DFT results

DFT-r2SCAN predicts that tetragonal TiAu<sub>2</sub>Sn [No. 123] has a length of lattice vector a of 4.145 Å and a lattice parameter c of 4.246 Å.

DFT-HSE06 predicts that a (110) film of La5ScZn4 (about 8 Å thick, with Cu for the outermost Zn) has an electronic DOS in a window of about ±0.2 eV centered on the Fermi energy of 0.869 states/eV per atom.

HSEsol gives ThSe [Pm-3m] an electronic DOS in a window of about ±0.2 eV centered on the Fermi energy of 0.285 states/eV per atom and a Fermi velocity averaged over the Fermi surface of 9.335 10⁵ m/s.

DFT-HSE06 gives a neutral Cu-on-Hf antisite (14-fold site) in Hf4CuZn3 [P4/mmm] (32-atom cell) an electronic DOS in a window of about ±0.4 eV centered on the Fermi energy of 0.501 states/eV per atom.

r2SCAN+rVV10 predicts that a Ge substitutional on Zn in spinel zinc gallium oxide [No. 227] (1 in 4) has a substitution energy of 3.1 eV.

DFT-HSE06 predicts that the (100) surface of Sr3Ga4 [Immm] (6.4 Å film) has an electronic DOS in a window of about ±0.2 eV centered on the Fermi energy of 0.510 states/eV per atom.

PET-MAD-S 1.6 (machine-learned potential) gives Sc3GeN [P4/mbm] an enthalpy of formation of -1.3 eV per atom.

r2SCAN+rVV10 predicts that monoclinic SnMoSe<sub>3</sub>Te [No. 6] has an average interlayer distance d of 6.260 Å.

HSEsol predicts that a neutral Ga vacancy (3-fold site) in tetragonal SrGa<sub>6</sub> [No. 123] (28-atom cell) has an electronic DOS in a window of about ±0.4 eV centered on the Fermi energy of 0.247 states/eV per atom.

DFT-HSE06 predicts that a slab cut parallel to the (10-10) plane of CoSn (about 10 Å thick, with Pb for the outermost Sn) (remark: doubtful: the result may owe much to the strain of another method's geometry) has a WF of 4.2 eV.

DFT-r2SCAN gives a tetragonal Sc<sub>5</sub>RuPd<sub>4</sub>(110) slab [No. 123] (9.1 Å film) (remark: doubtful) an electronic DOS in a window of about ±0.2 eV centered on the Fermi energy of 0.566 states/eV per atom.

DFT-PBEsol gives a neutral Ni vacancy in MnNi2Zn [Fm-3m] (32-atom cell) an electronic DOS in a window of about ±0.4 eV centered on the Fermi energy of 0.584 states/eV per atom, a degree of spin polarisation around E<sub>F</sub> of -16.78 %, a net spin magnetization integrated over the cell of 33.48 Bohr magnetons and a largest on-site spin moment of 3.380 Bohr magnetons.

DFT-r2SCAN predicts that orthorhombic In<sub>3</sub>Ga<sub>3</sub>As<sub>2</sub>Sb<sub>4</sub> [No. 21] has an enthalpy of formation of 0.0 eV per atom.

evGW0@r2SCAN predicts that a P substitutional on C (next to 1 H) in monoclinic ZnC<sub>4</sub>H<sub>2</sub>O<sub>4</sub> [No. 15] (12.5% P) (remark: doubtful) has a calculated largest gap near E<sub>F</sub> of 3.737 eV.

N12 predicts that tetragonal ScPd<sub>6</sub>Sb [No. 123] has an electronic DOS in a window of about ±0.4 eV centered on the Fermi energy of 0.431 states/eV per atom.

DFT (LDA) predicts that a double perovskite strontium cobalt tungstate(100) slab [No. 87] (8.3 Å film) (remark: not the ground state) has a WF of 4.1 eV.

DFT-HSE06 gives a Cu substitutional on Zn in cubic trizinc dinitride (Zn<sub>3</sub>N<sub>2</sub>) [No. 206] (1 in 24) a calculated largest gap near E<sub>F</sub> of 0.886 eV and a calculated highest occupied to lowest unoccupied eigenvalue gap of 0.000 eV. Experiment gives Zn3N2 (cubic anti-bixbyite, Ia-3) an optical gap of 1.31 eV (film, optical transmittance and reflectance).

DFT-r2SCAN gives Y4HfZr2O12 [P-1] a mixing enthalpy with respect to P-1 Y<sub>4</sub>Zr<sub>3</sub>O<sub>12</sub> and P-1 Y<sub>4</sub>Hf<sub>3</sub>O<sub>12</sub> of -3.596 meV per atom.

PET-OMat-S (machine-learned potential) predicts that a neutral Ni vacancy (4-fold site) in tetragonal SrNi<sub>2</sub>Sb<sub>2</sub> [No. 129] (30-atom cell, from the pure elements) has a defect formation energy of 0.3 eV.

DFT-r2SCAN gives a cubic ordered RuGe<sub>0.5</sub>Si<sub>0.5</sub>(110) slab [No. 225] (8.4 Å film) a mean NN distance of 2.505 Å, a film thickness measured between the outermost atomic centers of 6.694 Å and a minimum atomic pair distance r<sub>min</sub> of 2.451 Å.

HISS predicts that Zn substituting for Mg (next to 2 Ag, 6 Au and 6 Mg) in Mg3Au2Ag2 [C2/m] (1 in 12) has an electronic DOS in a window of about ±0.4 eV centered on the Fermi energy of 0.222 states/eV per atom.

DFT-HSE06 gives a (100) film of FeGe2 (about 9 Å thick, with Si for the outermost Ge) a calculated E<sub>gap</sub> of 0.0 eV.

BEEF-vdW gives Mo2VO6 [P42/mnm] an electronic DOS in a window of about ±0.4 eV centered on the Fermi energy of 0.513 states/eV per atom, a degree of spin polarisation around E<sub>F</sub> of 32.37 % and a largest on-site spin moment of 1.214 Bohr magnetons.

DFT-HSE06 predicts that a trigonal RaCd<sub>2</sub>As<sub>2</sub>(11-20) slab [No. 164] (9.1 Å film) has an electron affinity χ of 3.1 eV.

DFT-r2SCAN predicts that a tetragonal Mg<sub>3</sub>Zr<sub>4</sub>(101) slab [No. 139] (9.1 Å film) has a WF of 3.4 eV.

DFT-HSE06 gives a neutral O interstitial in Sr2TiGaO6 [Fm-3m] (30-atom cell, from the pure elements) (remark: doubtful: it includes the strain energy of another functional's geometry) a defect formation energy of -0.1 eV.

DFT (LDA) predicts that HfMoO4 [I41/amd] has a largest on-site spin moment of 1.671 Bohr magnetons.

optB88-vdW gives a Cd substitutional on Al in hexagonal Mg<sub>3</sub>Pt<sub>3</sub>Al<sub>2</sub> [No. 193] (1 in 8) an electronic DOS in a window of about ±0.4 eV centered on the Fermi energy of 0.371 states/eV per atom.

DFT-HSE06 predicts that Cd substituting for Zn (next to 3 Pt and 5 Zn) in Ca3Pt4Zn7 [P-1] (1 in 14) has a substitution energy of 0.3 eV.

AM05 gives neutral Li at an interstitial site in trigonal Cd<sub>2</sub>Hg<sub>3</sub>ZnSe<sub>6</sub> [No. 156] (36-atom cell) a calculated highest occupied to lowest unoccupied eigenvalue gap of 0.000 eV.

DFT-r2SCAN gives the (100) surface of Ti3MoC4 [I4/mmm] (6.4 Å film) a surface energy σ of 1.6 J/m^2.

DD-r2SCANH gives CdZn2O3 [Pm] a calculated largest gap near E<sub>F</sub> of 2.063 eV and a calculated highest occupied to lowest unoccupied eigenvalue gap of 2.063 eV.